{"compound": "trigonal S2Se2WZr", "space_group": "P3m1", "method": "LDA", "remark": "doubtful: it includes the strain energy of another functional's geometry", "energy of formation [eV/atom]": -1.0}
{"compound": "orthorhombic MgS2TeZn2", "space_group": "Imm2", "system": "-2.4% axial strain along [100] at fixed cross-section", "method": "PET-OMAD-S (machine-learned potential)", "energy relative to the unstrained cell [meV/atom]": 4.313, "uniaxial stress, positive in tension [GPa]": -2.540}
{"compound": "monoclinic Ge4SSe3", "space_group": "Pm", "method": "GW (G0W0 from PBE)", "computed band gap [eV]": 1.4, "observed": "GeS0.25Se0.75 (alloy, Pnma): band gap = 1.27 eV (nanostructure, diffuse reflectance)"}
{"compound": "sphalerite (zinc sulfide)", "system": "+2% isotropic strain within the (110) plane", "method": "GW (G0W0 from HSE06)", "computed smallest direct gap [eV]": 3.641, "observed": "unstrained ZnS (sphalerite, F-43m): band gap = 3.54 eV (298 K)"}
{"compound": "monoclinic N2ScZr", "space_group": "C2/m", "method": "r2SCAN", "density of states within about 0.4 eV of the Fermi level [states/eV per atom]": 0.220}
{"compound": "monoclinic zirconia", "method": "r2SCAN", "remark": "doubtful: two programs disagree under PBEsol", "volume [Å³/atom]": 12, "observed": "volume = 11.70 Å³/atom (diffraction)"}
{"compound": "Li5GaO4", "space_group": "P2/m", "method": "SevenNet-l3i5 (machine-learned potential)", "volume [Å³/atom]": 9, "observed": "Li5GaO4 (Pbca): volume = 9.60 Å³/atom (diffraction)"}
{"compound": "rhombohedral Ca4ClIP2", "space_group": "R-3m", "method": "PET-OMat-S (machine-learned potential)", "shear modulus (Hill average) [GPa]": 20.20, "Young's modulus (Hill average) [GPa]": 50.40, "elastic constant C11 [GPa]": 72.68, "elastic constant C12 [GPa]": 22.59, "elastic constant C13 [GPa]": 15.46, "elastic constant C33 [GPa]": 52.24}
{"compound": "rhombohedral vanadium diboride", "space_group": "R-3m", "method": "MACE-MPA-0 (machine-learned potential)", "lowest optical phonon at the zone centre (negative if imaginary) [cm⁻¹]": 242.3}
{"compound": "monoclinic Ba2GeO6Si", "space_group": "P21", "method": "PBEsol", "mean electron mass [m_e]": 0.43}
{"compound": "trigonal BiLi3Nb2O9", "space_group": "P-3m1", "method": "HSE06", "computed band gap [eV]": 3.1}
{"compound": "orthorhombic MgS2", "space_group": "Pnnm", "method": "HSE06", "computed smallest direct gap [eV]": 3.157}